formula; space group; case; experiment; theory; mean atomic volume [Å³/atom]
La3Fe13B2; P6/mmm; -; -; DFT (PBE); 14
GeNi4Si3; R3; -; -; revTPSS; 11
CO4Si; P21; (010) plane strained biaxially by +1.6%; -; DFT-LDA; 10
AsGa2In2P3; R3m; +1.5% axial strain in the [0001] direction; -; r2SCAN meta-GGA; 24
AlInN2; Cm; (100) plane strained biaxially by +1.2%; -; r2SCAN meta-GGA; 13
GeMgN2; P3m1; (0001) plane strained biaxially by -1%; -; MACE-MPA-0 (machine-learned potential); 12
CuGeLa; P63/mmc; -; -; PET-OMat-S (machine-learned potential); 22
rock-salt NSc; Fm-3m; -; volume 11.46 Å³/atom (diffraction); DFT (PBEsol); 11